Relaxed structures from a DFT study of interstitial Ag in MgAl2O4 (Fd-3m)

They can include metastable forms and reference structures, such as a clean host or a free molecule. Learned potentials proposed many of the starting structures, and made any amorphous part.

A periodic cell (AgAl24Mg12O48, atomic moments summing to 0.7 μB), relaxed in r2SCAN with forces of up to 0.18 eV/Å left:
85
Lattice="-8.0847 -4.0424 4.0424 -4.0424 4.0424 8.0847 -4.0424 8.0847 -4.0424" pbc="T T T"
Al -4.042 6.046 -2.093
O -5.941 6.14 -1.984
O -4.124 6.158 -0.194
O -5.892 7.917 -0.217
Al -2.049 1.951 -0.103
O -9.958 3.968 -0.076
Al -6.03 6.023 -0.068
Al -8.055 4.063 0.005
O -3.958 1.889 0.062
O -6.15 4.138 0.09
O -7.938 5.959 0.128
Mg -11.14 5.1 0.959
Mg -7.084 1.028 1.054
Mg -6.151 8.551 1.536
O -2.035 1.824 1.704
Al -2.017 -0.031 1.927
O -3.93 0.11 1.884
O -10.226 1.905 1.88
O -7.925 4.143 1.932
O -6.066 5.926 1.884
Al -3.94 2.035 1.976
O -12.205 3.905 2.04
Al -5.99 4.036 1.998
Al -8.036 6.017 2.043
O -8.243 -0.113 2.109
O -4.145 3.974 2.06
O -9.988 6.205 2.103
O -5.914 2.119 2.177
O -7.746 7.773 2.291
Mg -9.175 3.081 2.973
Mg -5.054 -0.943 3.098
Mg -4.979 6.943 3.142
O -3.35 2.367 3.657
O -8.255 -1.943 3.876
O -10.091 -0.151 3.86
O -5.905 3.884 3.938
Al -12.103 4.03 3.917
O -9.995 7.978 3.864
Al -8.257 -0.047 4.029
Al -6.36 2.05 4.009
Al -3.92 4.032 4.032
Al -10.123 6.065 4.021
O -8.235 6.097 3.97
Al -8.054 8.043 4.041
O -6.442 0.04 4.126
O -8.177 1.912 4.134
O -10.27 4.158 4.143
O -12.04 5.962 4.124
O -6.083 8.207 4.136
O -7.955 9.964 4.1
Mg -11.122 1.02 4.994
Ag -4.365 1.118 4.958
Mg -11.15 9.117 4.977
Mg -7.092 4.978 5.054
O -12.183 4.174 5.924
O -10.257 5.955 5.937
O -7.974 8.169 5.898
O -8.214 0.073 5.971
O -6.465 1.937 6.006
O -3.899 4.132 5.962
Al -6.068 8.069 6.017
Al -6.369 -0.024 6.066
Al -8.28 2.02 6.084
O -8.305 3.945 6.148
Al -10.178 4.061 6.065
O -5.97 6.145 6.101
Al -12.091 6.162 6.068
O -10.13 2.178 6.189
O -13.96 6.256 6.219
O -12.186 8.031 6.195
Mg -5.077 2.959 6.991
Mg -9.093 7.065 7.037
Mg -9.385 -1.135 7.162
O -8.264 2.183 7.981
O -10.067 3.967 7.971
O -12.195 6.211 7.995
Al -8.121 4.047 8.057
O -6.219 4.08 8.086
Al -14.118 6.103 8.098
Al -10.111 2.079 8.158
O -10.084 0.268 8.277
O -11.979 1.871 8.255
Al -10.075 0.058 10.132
Al -12.124 2.004 10.119
O -10.223 1.975 10.076

A periodic cell (AgAl24Mg12O48, atomic moments summing to 0.7 μB), relaxed in r2SCAN with forces of up to 0.43 eV/Å left:
85
Lattice="-8.0847 -4.0424 4.0424 -4.0424 4.0424 8.0847 -4.0424 8.0847 -4.0424" pbc="T T T"
O -5.993 6.086 -2.016
Al -4.094 6.056 -2.048
O -4.247 6.199 -0.196
O -6.125 7.81 -0.227
Al -6.107 6.001 -0.102
Al -2.014 2.005 -0.012
O -9.947 3.971 -0.003
Al -8.066 4.024 0.031
O -3.937 1.912 0.077
O -6.13 4.112 0.104
O -7.935 5.888 0.081
Mg -6.821 9.206 0.94
Mg -7.031 1.009 1.038
Mg -11.076 5.08 1.038
O -3.955 0.113 1.864
O -2.152 1.924 1.867
O -7.896 4.154 1.932
O -6.087 5.932 1.877
Al -2.055 -0.06 1.978
O -10.225 1.919 1.993
Al -4.029 1.996 2.01
Al -6.014 4.054 2.007
Al -7.951 6.098 1.974
O -9.767 6.219 1.995
Al -9.946 8.13 1.979
Al -10.105 0.022 2.059
O -5.89 2.168 2.12
O -12.294 3.911 2.082
O -3.984 3.962 2.134
O -8.03 8.026 2.103
O -8.189 -0.072 2.161
Ag -12.087 6.463 2.931
Mg -9.069 3.08 3.025
Mg -4.976 -1.009 3.071
Mg -5.072 7.043 3.102
O -8.177 -1.87 3.95
O -4.103 2.161 3.929
O -5.886 3.972 3.917
O -8.08 6.179 3.926
O -9.854 8.017 3.878
O -9.987 -0.078 4.047
Al -8.02 0.054 4.014
Al -5.997 2.055 4.035
Al -9.926 6.054 4.013
Al -7.992 8.12 4.02
O -6.116 0.157 4.129
O -7.909 1.981 4.118
Al -12.256 4.008 4.089
Al -4.023 4.064 4.122
O -10.253 4.132 4.157
O -6.127 8.213 4.217
O -7.963 9.999 4.213
O -12.917 5.595 4.612
Mg -11.232 1.184 4.909
Mg -11.156 8.978 4.971
Mg -7.011 5.05 5.078
O -7.966 0.245 5.867
O -6.115 1.955 5.939
O -10.288 5.947 5.896
Al -8.02 2.083 6.04
O -11.958 3.98 6.05
O -3.934 4.202 6.012
O -7.952 8.182 5.982
O -8.218 3.947 6.142
Al -10.134 4.022 6.056
Al -14.14 8.085 6.135
O -9.975 2.005 6.177
Al -12.224 6.009 6.169
O -5.938 6.212 6.206
O -12.245 7.929 6.208
Mg -9.898 -0.199 6.384
O -14.202 6.256 6.423
Mg -9.115 7.038 7.023
Mg -4.994 3.017 7.109
O -8.18 2.144 7.952
O -9.983 3.93 7.961
O -12.225 6.158 8.041
Al -8.082 4.048 8.066
Al -10.087 2.053 8.155
O -6.181 4.153 8.156
Al -14.159 6.108 8.199
O -10.222 0.161 8.254
O -12.002 1.935 8.258
O -10.188 1.94 10.048
Al -12.1 2.049 10.15

A periodic cell (AgAl24Mg12O48, charge -1), relaxed in r2SCAN with forces of up to 0.17 eV/Å left:
85
Lattice="-8.0847 -4.0424 4.0424 -4.0424 4.0424 8.0847 -4.0424 8.0847 -4.0424" pbc="T T T"
Al -4.028 5.982 -2.071
Al -6.03 8.039 -2.038
O -5.921 6.115 -1.948
O -4.091 6.155 -0.168
O -5.899 7.932 -0.147
Al -2.001 2.016 0.047
O -9.937 3.863 -0.045
Al -7.977 4.01 -0.05
O -6.061 4.11 0.03
Al -5.979 6.015 -0.041
O -7.879 5.922 0.054
O -3.824 2.025 0.287
Mg -11.091 5.022 1.023
Mg -6.999 9.052 0.984
Mg -7.157 1.095 1.328
O -10.245 1.765 1.811
O -7.821 4.17 1.814
O -6.061 5.933 1.863
Al -9.982 8.007 1.915
O -8.255 -0.316 2.048
O -3.864 0.107 1.988
O -2.041 1.87 1.959
O -12.261 3.855 2.015
Al -5.927 4.039 1.979
Al -7.98 6.032 1.974
O -9.898 6.177 2.006
Al -3.919 2.071 2.09
O -5.74 2.188 2.05
O -8.105 7.924 2.081
O -4.034 3.978 2.207
Mg -9.083 3.017 2.544
Mg -4.996 -1.059 3.019
Mg -4.854 6.972 2.999
O -7.757 1.699 3.318
O -10.299 4.237 3.648
O -9.976 7.956 3.848
O -9.957 -0.121 3.935
Al -8.058 -0.019 3.92
Al -6.036 1.999 3.919
O -5.935 3.889 3.938
Al -12.103 4.043 3.946
Al -10.109 6.048 3.942
O -8.186 6.124 3.879
O -8.191 -1.958 3.965
O -4.09 2.12 3.966
Al -8.035 8.008 3.994
O -6.101 0.071 4.105
Al -4.036 4.012 4.104
O -12.036 5.986 4.063
O -6.133 8.086 4.071
O -7.955 9.901 4.099
Ag -9.079 3.011 4.853
Mg -11.037 1.072 5.083
Mg -7.135 4.969 5.085
Mg -11.068 9.02 5.074
O -7.885 0.027 5.902
O -6.068 1.833 5.918
O -12.061 4.264 5.884
O -10.325 6.016 5.877
O -7.97 8.097 5.899
O -3.908 4.061 6.044
Al -12.163 6.103 5.971
Al -6.067 7.961 6.02
Al -14.153 8.06 6.121
O -6.01 6.073 6.242
O -14.026 6.168 6.164
O -12.248 7.97 6.167
Al -7.825 1.777 6.33
O -10.653 2.338 6.533
Al -10.277 4.213 6.506
O -8.416 4.593 6.525
Mg -8.993 6.882 7.036
Mg -9.104 -0.967 7.056
Mg -5.045 2.982 7.123
O -8.22 2.138 8.044
Al -14.121 5.954 8.033
O -12.196 6.133 7.989
Al -10.22 2.038 8.241
O -6.197 4.114 8.204
Al -8.114 4.155 8.228
O -10.194 0.113 8.251
O -10.049 3.979 8.312
O -12.132 1.793 8.382
O -10.229 1.844 10.1
Al -12.193 1.906 10.182

A periodic cell (AgAl52Mg26O104, charge +1), relaxed in r2SCAN:
183
Lattice="12.1271 4.0424 0 4.0424 0 12.1271 0 -12.1271 4.0424" pbc="T T T"
Al 6.065 2.016 0.004
Mg 9.092 1.014 1.02
O 1.911 -2.11 1.902
O 10.011 -2.143 1.934
O 4.144 0.102 1.903
O 12.239 0.123 1.917
Al 2.022 -4.038 2.026
Al 8.095 -2.028 2.043
Al 6.074 -0.007 2.032
Al 12.137 2.022 2.005
O 3.93 -4.148 2.133
O 6.184 -1.914 2.144
O 7.987 -0.115 2.145
O 10.237 2.145 2.121
Mg 7.061 -5.051 3.036
Mg 3.057 -1.036 3.036
Mg 11.118 -0.996 3.031
O 6.158 -8.204 3.934
O 3.937 -5.949 3.93
O 10.232 -4.169 3.932
O 2.133 -4.145 3.929
O 6.179 -0.115 3.94
O 12.034 2.133 3.907
Al 8.059 -8.09 4.047
Al 2.038 -6.05 4.026
Al 10.045 -6.077 4.023
Al 4.046 -4.04 4.042
Al 12.151 -4.007 3.99
O 7.99 -1.923 3.953
Al 10.105 2.02 4.043
O 1.951 -7.959 4.112
O 9.97 -7.989 4.148
O 12.033 -5.991 4.055
O 12.248 -2.113 4.139
Al 6.073 -2.029 4.054
Al 8.092 -0.007 4.05
O 8.202 1.911 4.147
O 4.141 -10.235 4.156
O 8.169 -6.176 4.157
O 5.949 -3.935 4.153
O 4.16 -2.137 4.159
O 1.946 0.06 4.178
O 10.006 0.118 4.155
Mg 1.198 -11.277 4.899
Mg 5.049 -7.078 5.049
Mg 9.113 -3.064 5.091
Mg 5.056 1.001 5.057
Mg 13.149 1.014 5.053
O 12.318 -3.954 5.832
O 1.92 -6.167 5.948
O 9.967 -6.204 5.934
O 10.006 1.916 5.949
O 5.951 -10.226 5.958
Al 2.071 -8.06 6.023
O 8.167 -7.981 5.961
O 4.143 -3.934 5.951
O 5.945 -2.136 5.956
O 8.203 0.118 5.953
Al 4.054 -10.128 6.053
Al 10.043 -8.114 6.06
O 12.033 -8.081 6.147
Al 8.073 -6.049 6.09
Al 6.046 -4.05 6.059
Al 4.045 -2.026 6.071
Al 12.136 -1.987 6.051
Al 2.035 -0.02 6.086
Al 10.111 0.009 6.065
O 2.036 -10.023 6.157
O 3.927 -8.226 6.162
O 6.152 -5.963 6.178
Mg 11.836 -5.94 6.199
O 7.938 -4.149 6.188
O 2.134 -1.92 6.19
O 10.227 -1.911 6.196
O 3.939 -0.112 6.186
O 12.025 -0.098 6.176
Mg 7.046 -0.984 7.049
Mg 7.06 -9.104 7.086
Mg 3.034 -5.044 7.081
Ag 11.59 -4.302 7.831
O 3.925 -10.021 7.955
O 2.133 -8.212 7.969
O 10.23 -8.205 7.969
O 7.933 -5.952 7.991
O 6.116 -4.165 7.976
O 3.932 -1.908 7.985
O 12.039 -1.887 7.996
O 10.218 -0.092 7.976
Al 2.068 -10.157 8.119
Al 4.039 -8.094 8.093
Al 12.148 -8.147 8.131
Al 6.041 -6.079 8.085
Al 7.975 -4.02 8.116
Al 10.014 -1.962 8.119
Al 4.043 -0.003 8.093
Al 12.136 0.008 8.1
Al 14.153 2.016 8.099
O 5.931 -7.99 8.196
O 12.316 -6.302 8.182
O 4.129 -6.189 8.203
O 8.104 -2.063 8.223
O 5.947 0.123 8.19
O 14.049 0.109 8.214
O 12.241 1.909 8.209
O 9.73 -3.807 8.33
Mg 9.112 -7.045 9.075
Mg 5.037 -3.031 9.104
Mg 9.096 1.022 9.091
Mg 13.23 -2.971 9.164
O 4.138 -7.987 10.001
O 12.246 -7.996 10.024
O 5.937 -6.188 10
O 14.048 -6.187 10.012
O 9.97 -2.095 10.04
O 4.166 0.107 10.02
O 12.246 0.11 10.013
O 14.039 1.914 10.008
Al 8.089 -10.096 10.101
Al 6.062 -8.091 10.106
Al 4.052 -6.063 10.127
Al 12.135 -6.082 10.147
O 8.102 -3.909 10.072
Al 8.061 -2.017 10.117
Al 6.093 -0.025 10.068
Al 14.158 0.015 10.13
Al 12.126 2.019 10.117
O 6.173 -9.996 10.213
O 7.98 -8.186 10.205
O 10.227 -5.934 10.221
O 3.939 -4.148 10.239
O 12.045 -4.139 10.25
Al 10.011 -4.015 10.173
O 6.164 -1.923 10.208
O 7.998 -0.109 10.203
O 10.213 2.129 10.222
O 14.289 -1.884 10.266
Mg 3.035 -9.103 11.137
Mg 11.114 -9.108 11.136
Mg 7.038 -5.082 11.145
Mg 11.133 -1.012 11.136
Mg 15.152 3.029 11.121
O 6.263 -0.193 11.94
O 7.975 -9.99 12.014
O 6.174 -8.198 12.017
O 14.263 -8.197 12.034
O 3.943 -5.954 12.044
O 12.024 -5.958 12.036
O 10.22 -4.156 12.04
O 7.996 -1.93 12.023
O 14.267 -0.101 12.044
O 12.011 2.129 12.028
Al 6.065 -10.101 12.128
Al 8.09 -8.08 12.118
Al 10.108 -6.068 12.139
Al 4.042 -4.04 12.142
Al 12.135 -4.04 12.147
Al 6.09 -2.063 12.107
Al 8.136 -0.033 12.105
O 10.001 -7.973 12.236
O 8.199 -6.175 12.238
O 4.164 -2.11 12.243
Al 14.162 -2.016 12.162
O 4.155 -10.22 12.252
O 5.944 -3.938 12.253
O 14.052 -3.938 12.259
O 12.252 -2.133 12.259
O 10.014 0.109 12.25
Mg 5.062 -7.085 13.147
Mg 13.139 -7.085 13.154
Mg 9.104 -3.035 13.155
O 8.2 -7.973 14.029
O 9.996 -6.176 14.042
O 5.955 -10.23 14.061
Al 10.103 -8.087 14.148
Al 8.089 -6.061 14.145
O 12.246 -3.943 14.053
Al 4.055 -10.131 14.153
Al 14.15 -4.05 14.158
O 3.951 -8.231 14.27
O 12.01 -8.198 14.267
O 14.281 -5.975 14.28
O 6.176 -5.946 14.251
Mg 7.103 -9.099 15.138

A periodic cell (AgAl52Mg26O104, charge +3, atomic moments summing to 1.9 μB), relaxed in r2SCAN:
183
Lattice="12.1271 4.0424 0 4.0424 0 12.1271 0 -12.1271 4.0424" pbc="T T T"
Mg 9.1 0.991 1.001
O 1.916 -2.14 1.915
O 9.995 -2.13 1.933
O 4.149 0.118 1.911
O 12.225 0.104 1.906
Al 2.018 -4.059 2.015
Al 8.08 -2.046 2.031
Al 6.07 -0.074 1.998
Al 12.136 2.011 2.014
O 3.928 -4.174 2.122
O 6.165 -1.948 2.121
O 7.977 -0.132 2.119
O 10.202 2.14 2.12
Mg 7.061 -5.06 3.03
Mg 3.047 -1.02 3.047
Mg 11.117 -1.009 3.039
O 6.186 -8.203 3.948
O 3.922 -5.974 3.924
O 12.032 -5.949 3.945
O 2.13 -4.174 3.923
O 10.231 -4.154 3.93
O 7.972 -1.943 3.929
O 6.185 -0.175 3.906
O 12.01 2.126 3.925
Al 8.115 -8.061 3.999
Al 2.019 -6.071 4.03
Al 10.117 -6.054 4.034
Al 4.04 -4.067 4.032
Al 12.126 -4.042 4.044
Al 6.05 -2.047 4.048
Al 8.099 -0.069 4.022
Al 10.107 2.022 4.007
O 10.024 -7.961 4.127
O 8.211 -6.153 4.128
O 12.24 -2.134 4.149
O 9.966 0.138 4.121
O 8.035 1.91 4.146
O 4.179 -10.2 4.167
O 1.912 -7.981 4.167
O 5.947 -3.954 4.157
O 4.143 -2.16 4.162
O 1.901 0.099 4.173
Mg 1.008 -11.129 5.044
Mg 5.047 -7.072 5.034
Mg 9.09 -3.059 5.038
Mg 13.141 0.993 5.02
O 8.266 -7.912 5.879
O 10.021 -6.158 5.94
O 8.188 0.123 5.931
O 9.985 1.928 5.904
Al 4.019 -10.119 6.013
Al 1.994 -8.068 6.049
Al 10.141 -8.065 6.027
O 1.902 -6.181 5.975
Al 8.114 -6.038 6.034
O 4.156 -3.968 5.955
O 12.238 -3.924 5.977
O 5.946 -2.159 5.959
Al 12.097 -1.997 6.021
Al 10.095 0.001 6.036
O 5.943 -10.214 6.113
Al 6.065 -4.062 6.058
Al 4.058 -2.085 6.054
O 10.182 -1.895 6.13
O 11.992 -0.085 6.134
Al 8.146 2.008 6.08
Al 14.086 3.943 6.088
O 2.129 -9.991 6.191
O 3.91 -8.201 6.185
O 12.027 -8.196 6.178
O 6.183 -5.991 6.178
O 7.974 -4.162 6.178
O 2.133 -1.954 6.178
O 3.873 -0.144 6.243
Mg 7.206 -8.939 6.939
Mg 7.062 -1.01 7.044
Mg 3.032 -5.053 7.07
Mg 11.106 -5.051 7.069
O 11.933 -1.842 7.895
O 10.182 -0.079 7.94
Al 1.959 -10.152 8.031
O 3.935 -9.986 8.011
O 10.196 -8.203 7.96
Al 4.041 -8.032 8.027
O 7.978 -5.977 7.971
O 6.174 -4.177 7.978
O 3.93 -1.957 7.98
Al 10.055 -1.994 8.048
O 2.124 -8.206 8.083
Al 12.109 -8.113 8.075
Al 6.09 -6.059 8.066
Al 8.084 -4.043 8.081
Al 12.09 0.026 8.055
Al 14.138 1.987 8.1
O 5.956 -8.079 8.2
O 4.172 -6.19 8.201
O 12.225 -6.186 8.212
O 10.009 -3.922 8.196
O 8.18 -2.131 8.188
Al 4.046 -0.095 8.168
O 5.977 0.081 8.223
O 14.018 0.071 8.201
O 12.233 1.899 8.189
Mg 5.842 -10.5 8.295
Mg 12.987 -2.903 8.933
Mg 9.107 -7.072 9.095
Mg 5.074 -3.05 9.106
Mg 9.101 1.004 9.111
O 4.148 -8.017 9.981
O 12.222 -7.983 10.003
O 5.955 -6.192 9.988
O 14.05 -6.176 9.985
O 8.195 -3.933 9.988
O 10.009 -2.13 9.979
O 4.16 0.1 10.021
O 12.226 0.086 9.986
O 14.031 1.888 10
Al 6.121 -8.035 10.142
Al 12.057 -6.098 10.117
Al 4.063 -6.017 10.114
Al 10.092 -4.024 10.095
Al 8.082 -2.022 10.105
Al 6.078 -0.022 10.131
Al 14.122 -0.007 10.1
Al 12.126 2.019 10.105
Ag 4.039 -10.202 10.194
O 6.153 -9.99 10.205
O 7.981 -8.215 10.21
O 10.215 -5.929 10.201
O 3.903 -4.172 10.196
O 12.165 -4.165 10.211
O 14.259 -2.076 10.203
O 6.174 -1.919 10.229
O 7.987 -0.109 10.23
O 10.223 2.13 10.217
Mg 14.363 -4.259 10.48
Mg 11.104 -9.119 11.122
Mg 7.081 -5.042 11.122
Mg 11.102 -1.009 11.131
Mg 15.153 3.011 11.12
O 7.984 -10.012 12.004
O 6.185 -8.221 12.015
O 14.24 -8.236 12.036
O 3.929 -5.958 11.999
O 12.007 -5.957 12.004
O 10.231 -4.148 11.986
O 7.989 -1.917 12.017
O 6.186 -0.112 12.029
O 14.244 -0.141 11.987
O 12.02 2.134 12.03
Al 8.101 -8.084 12.14
Al 10.098 -6.068 12.132
Al 4.041 -4.043 12.132
Al 6.071 -2.03 12.138
Al 8.089 -0.014 12.127
Al 10.126 2.029 12.117
Al 6.129 -10.138 12.212
O 9.995 -7.982 12.221
O 8.194 -6.184 12.221
Al 12.103 -4.04 12.185
O 5.944 -3.94 12.228
O 4.149 -2.142 12.236
O 12.225 -2.132 12.246
Al 14.135 -2.007 12.188
O 4.217 -10.297 12.256
O 14.02 -3.917 12.284
O 10.006 0.138 12.261
Mg 5.035 -7.097 13.125
Mg 13.153 -7.057 13.129
Mg 9.086 -3.059 13.13
O 8.201 -7.991 14.031
O 9.991 -6.18 14.029
O 5.96 -10.225 14.065
Al 10.114 -8.085 14.144
Al 8.074 -6.074 14.143
O 12.231 -3.944 14.054
Al 4.036 -10.101 14.191
O 12.022 -8.195 14.245
O 6.165 -5.974 14.244
Al 14.162 -4.056 14.153
O 3.946 -8.208 14.267
O 14.277 -5.959 14.26
Mg 7.081 -9.082 15.171

A periodic cell (AgAl52Mg26O104, charge -1), relaxed in r2SCAN with forces of up to 0.10 eV/Å left:
183
Lattice="12.1271 4.0424 0 4.0424 0 12.1271 0 -12.1271 4.0424" pbc="T T T"
Mg 9.039 1.032 1.031
O 1.844 -2.107 1.933
O 4.154 0.082 1.862
Al 1.988 -4.018 2.013
O 9.959 -2.074 1.996
Al 8.06 -2.02 2.03
Al 6.052 -0.022 1.984
O 12.2 0.139 1.956
O 3.903 -4.126 2.073
O 6.148 -1.925 2.112
O 7.944 -0.115 2.146
Al 12.064 2.042 2.056
O 10.147 2.149 2.163
Mg 7.04 -5.044 3.01
Mg 3.03 -1.021 2.984
Mg 11.109 -0.99 3.09
O 3.935 -5.952 3.83
O 6.135 -8.205 3.889
O 2.103 -4.16 3.891
O 6.142 -0.128 3.927
Al 8.036 -8.081 4.035
Al 2.03 -6.104 3.957
O 11.95 -5.959 3.952
O 10.173 -4.139 3.988
Al 3.992 -4.047 4.002
Al 6.016 -2.037 4.024
O 7.93 -1.927 3.954
O 11.953 2.143 3.953
O 4.154 -10.241 4.101
O 1.895 -8.039 4.071
Al 10.051 -6.048 4.079
Al 12.107 -4.053 4.067
O 5.883 -3.947 4.117
O 4.109 -2.143 4.126
O 1.867 0.042 4.08
Al 8.05 -0.016 4.056
Al 10.053 2.033 4.065
O 9.938 -7.953 4.181
O 8.132 -6.171 4.157
O 12.244 -2.141 4.155
O 9.956 0.115 4.18
O 8.145 1.903 4.17
Mg 4.995 -7.081 4.978
Mg 5.023 0.99 5.048
Mg 13.128 1.024 5.014
Mg 0.934 -11.116 5.062
Mg 9.039 -3.039 5.116
O 2.059 -6.261 5.765
O 5.961 -10.251 5.908
O 4.05 -3.956 5.927
O 12.265 -3.949 5.949
O 5.879 -2.162 5.927
Al 4.052 -10.154 6.002
Al 2.059 -8.144 5.966
O 8.128 -7.976 5.952
O 9.923 -6.151 5.991
Al 5.935 -4.08 6.018
Al 2.018 -0.047 6.009
O 8.161 0.099 5.975
O 9.956 1.91 5.975
O 2.156 -10.065 6.094
O 3.982 -8.267 6.096
Al 10.04 -8.062 6.09
Al 7.994 -6.068 6.066
O 7.808 -4.172 6.131
Al 3.994 -2.041 6.052
Al 12.251 -2.029 6.076
O 3.927 -0.144 6.146
O 12.014 -0.09 6.145
Al 10.117 -0.007 6.078
O 11.941 -8.182 6.187
O 6.059 -5.987 6.151
O 2.101 -1.913 6.164
O 10.231 -1.926 6.218
Mg 6.922 -0.966 7.021
Mg 7.032 -9.117 7.066
Mg 2.837 -5.083 7.089
Mg 11.055 -4.979 7.137
O 2.219 -8.341 7.822
O 12.912 -1.725 7.779
O 3.973 -10.075 7.896
O 5.99 -4.191 7.945
Al 2.041 -10.195 8.009
Al 4.066 -8.182 8.001
O 10.154 -8.177 8
O 7.804 -6.002 7.967
O 3.921 -1.841 7.964
O 10.238 -0.158 7.984
Al 12.079 -8.07 8.086
Al 5.932 -6.097 8.051
Al 7.83 -4.073 8.052
O 9.597 -4.043 8.085
Al 9.794 -2.015 8.07
Al 3.993 0.049 8.057
Al 12.249 -0.016 8.081
Al 14.151 2.088 8.112
O 5.892 -8.007 8.196
O 4.018 -6.22 8.21
O 12.246 -6.174 8.168
O 7.944 -2.121 8.166
O 5.88 0.161 8.186
O 12.238 1.917 8.188
O 14.182 0.284 8.275
Mg 9.042 -7.017 9.091
Mg 13.957 -3.072 9.124
Mg 4.957 -3.004 9.077
Ag 11.681 -3.024 9.061
Mg 9.066 0.976 9.078
O 14.161 -6.325 9.896
O 4.017 -7.968 9.975
O 12.226 -7.964 9.98
O 5.884 -6.2 9.988
O 7.946 -3.94 9.996
O 12.259 0.124 9.994
O 4.075 0.159 9.989
O 14.01 1.993 10.049
Al 8.049 -10.108 10.116
Al 5.998 -8.098 10.103
Al 12.235 -6.035 10.084
Al 9.799 -4.033 10.08
Al 7.842 -1.992 10.111
O 9.609 -2.03 10.079
Al 5.964 0.055 10.112
Al 12.107 2.027 10.091
O 6.123 -9.991 10.211
O 7.928 -8.188 10.198
Al 4.06 -6 10.188
O 10.24 -5.891 10.176
O 6.013 -1.861 10.233
O 7.838 -0.059 10.194
Al 14.168 0.085 10.162
O 10.195 2.124 10.174
O 3.961 -4.096 10.289
O 12.87 -4.317 10.385
O 14.336 -1.775 10.359
Mg 11.081 -1.092 11.02
Mg 2.841 -9.082 11.107
Mg 11.117 -9.095 11.101
Mg 6.939 -5.08 11.168
Mg 15.129 3.088 11.157
O 10.243 -4.124 11.94
O 7.932 -9.991 12.016
O 6.129 -8.176 11.998
O 14.227 -8.167 11.996
O 12.016 -5.962 12.018
O 7.841 -1.896 12.037
O 6.097 -0.075 12.019
O 11.983 2.137 12.002
Al 5.995 -10.077 12.122
Al 8.066 -8.077 12.095
Al 10.132 -6.048 12.085
O 3.964 -5.898 12.092
Al 12.232 -4.028 12.106
Al 8.045 -0.009 12.088
O 14.258 -0.045 12.087
Al 10.093 1.993 12.084
O 4.073 -10.168 12.221
O 9.979 -7.965 12.195
O 8.188 -6.157 12.185
Al 4.013 -3.996 12.184
O 12.251 -2.115 12.249
Al 5.973 -1.973 12.164
Al 14.164 -1.965 12.221
O 9.984 0.074 12.184
O 5.898 -3.886 12.264
O 4.089 -2.088 12.286
O 14.152 -3.853 12.41
Mg 9.076 -3.01 13.066
Mg 5.002 -7.11 13.166
Mg 13.121 -7.069 13.154
O 5.875 -10.176 14.02
O 8.176 -7.965 13.99
O 9.984 -6.161 13.988
O 12.217 -3.92 14.043
Al 10.084 -8.082 14.111
Al 8.078 -6.039 14.087
Al 3.968 -10.074 14.151
O 11.983 -8.187 14.245
O 6.157 -5.948 14.201
Al 14.126 -4.002 14.227
O 3.898 -8.185 14.322
O 14.199 -5.931 14.295
Mg 7.079 -9.128 15.102
